Computed values

rutile-type cobalt difluoride, (001) plane strained biaxially by -0.8% / DFT-LDA / net magnetization: 1.00 μ_B/atom
monoclinic CoV2S2Se2 (Cm, No. 8), (001) plane strained biaxially by +1% / WC / electronic density of states near the Fermi level (within about 0.2 eV): 0.674 states/eV per atom
monoclinic FeGe2V2O8 (P2_1/c, No. 14) / PBE+U / E_f: -2.18 eV/atom
Ge4SSeTe2 (Pm), at 3 GPa / rev-vdW-DF2 / atomic volume: 23.3 Å3/atom
Mg2ZrTiO6 (P4/mmm) / DFT (PBEsol) / electron band mass: 0.27 mₑ
YSc4InN6 (Cm) / DFT (PBEsol) / atomic volume: 12.0 Å3/atom
rhombohedral SrSn2As2 (R-3m, No. 166), (0001) plane strained biaxially by +0.8% / revPBE+D3(BJ) / softest optical mode frequency at q = 0 (negative if unstable): 70.19 cm-1
monoclinic SnGe2Si3N8 (C2, No. 5) / DFT (r2SCAN) / ρ: 4.969 g cm⁻³ / average nearest-neighbor distance ⟨dNN⟩: 1.768 Å / a: 9.475 Å / cell length b: 6.794 Å / length of lattice vector c: 6.642 Å / cell angle beta (conventional cell): 134.0 °
monoclinic Si2GeN4 (P2_1/m, No. 11) / PBE+D3(BJ) / electron band mass: 0.43 mₑ
GaN (gallium(III) nitride), +0.5% uniaxial deformation along [11-20] / DFT (PBE) / theoretical band gap: 1.92 eV; vs experimental value: unstrained GaN (wurtzite, P63mc): band gap = 3.5 eV (300 K)
orthorhombic IrPtSi2 (Pmn2_1, No. 31) / RPBE (remark: doubtful: it includes the strain energy of another functional's geometry) / E_f: -0.70 eV/atom
ZnO (zinc(II) oxide), +5.4% shear deformation between [0001] and [11-20] / DFT (PBE) / average nearest-neighbor distance ⟨dNN⟩: 2.002 Å / shortest O–neighbor distance in the first coordination shell: 2.002 Å / longest center-to-vertex distance in the O coordination polyhedron: 2.013 Å
trigonal SiGe (P-3m1, No. 164), (0001) plane strained biaxially by -2.4% / DFT (PBEsol) / softest optical mode frequency at q = 0 (negative if unstable): 52.60 cm-1
trigonal Li2MnO2 (P-3m1, No. 164) / rigid-ion Morse (force field) / atomic volume: 9.3 Å3/atom; vs experimental value: volume = 9.38 Å³/atom (diffraction)
In2GaAlP4 (P-4m2) / DFT (PBEsol) / hole effective mass mh* harmonically averaged over directions: 0.207 mₑ
trigonal In3GaSe3S (P3m1, No. 156), +2.4% uniaxial deformation along [11-20] / PBE+D3(BJ) / atomic volume: 27.5 Å3/atom
rhombohedral KAsGeO (R3m, No. 160) / HSE06@PBE / theoretical lowest direct band-gap energy E_dir: 1.495 eV
tetragonal Ba2NbSnO6 (P4/mmm, No. 123), external pressure of 5 GPa / PET-OMAD-S (machine-learned potential) / atomic volume: 13.5 Å3/atom
hexagonal HfZrN2 (P-6m2, No. 187), -3.6% biaxial strain parallel to (0001), zero out-of-plane strain / DFT (PBEsol) / average nearest-neighbor distance ⟨dNN⟩: 2.204 Å / shortest Hf–neighbor distance in the first coordination shell: 2.198 Å / longest center-to-vertex distance in the Hf coordination polyhedron: 2.198 Å
beta-trisilicon tetranitride, +2.4% biaxial strain parallel to (0001), zero out-of-plane strain / HSE06@PBE / theoretical band gap: 5.68 eV; vs experimental value: unstrained Si3N4 (amorphous): band gap = 5.0 eV (stoichiometric)
GaS (gallium monosulfide), nanosheet, uniaxial Δa/a0 = +1.6% at fixed transverse dimensions, with a the shortest lattice vector / HSE06@PBE / theoretical band gap: 3.35 eV
monoclinic In2Hf2O7 (C2/m, No. 12) / DFT (r2SCAN) (remark: doubtful: it includes the strain energy of another functional's geometry) / E_f: -2.81 eV/atom
monoclinic TaNb2N3 (Cm, No. 8) / LAK / theoretical band gap: 0.00 eV
tetragonal SnPbSeTe (P4/mmm, No. 123) / rev-vdW-DF2 / atomic volume: 32.2 Å3/atom
Ba4ScSbTa2O12 (P4/mmm), -1% uniaxial strain along [110] / SevenNet-0 (machine-learned potential) / atomic volume: 14.9 Å3/atom
rhombohedral SrSnO3 (strontium tin oxide) (R-3, No. 148), -2% uniaxial deformation along [0001] / rigid-ion Morse (force field) / strain energy per atom: 2.276 meV/atom / longitudinal stress in uniaxial tension (+) or compression (−): -2.441 GPa
CdI2-type magnesium diiodide (P-3m1, No. 164), +1.12% shear deformation between [1-100] and [11-20] / PBE+D3(BJ)+SOC / strain energy per atom: 0.226 meV/atom / shear component of the stress tensor: 0.198 GPa
Mg2SnSiN4 (I-4), +0.75% uniaxial strain along [100] / DFT-LDA / length of lattice vector c: 8.715 Å / ρ: 4.364 g cm⁻³ / average nearest-neighbor distance ⟨dNN⟩: 1.874 Å / shortest Mg–neighbor distance in the first coordination shell: 2.057 Å / longest center-to-vertex distance in the Mg coordination polyhedron: 2.100 Å / strain averaged over the two transverse directions: -0.275 %
orthorhombic In2AsSb (Pmm2, No. 25) / DFT-LDA (remark: doubtful) / mean magnitude of the group velocity on the Fermi surface: 10.15 10⁵ m/s
Zr2Ti2CN3 (R-3m), +0.75% biaxial strain in the (0001) plane / DFT (PBEsol) / electronic density of states near the Fermi level (within about 0.2 eV): 0.334 states/eV per atom / strain energy per atom: 1.773 meV/atom / average in-plane normal stress (+ tensile, − compressive): 3.643 GPa
cubic Be2Gd5Ru3 (I2_13, No. 199) / PBE+U / a: 9.484 Å
tetragonal HfZr3O8 (P-42m, No. 111), -3% biaxial strain parallel to (110), zero out-of-plane strain / GW (G0W0 from PBEsol) / theoretical lowest direct band-gap energy E_dir: 5.720 eV